First-principles data

Within r²SCAN+U, CuHfO3 (No. 186) is found to have a net moment of 0.00 μB per atom.

Within r²SCAN+U+rVV10, ε-Fe2O3 is found to have a net moment of 0.00 μB per atom. In experiments on Fe2O3 (Pna21), the saturation moment per atom is 0.09378 μB (nanostructure, 5 K, SQUID magnetometry).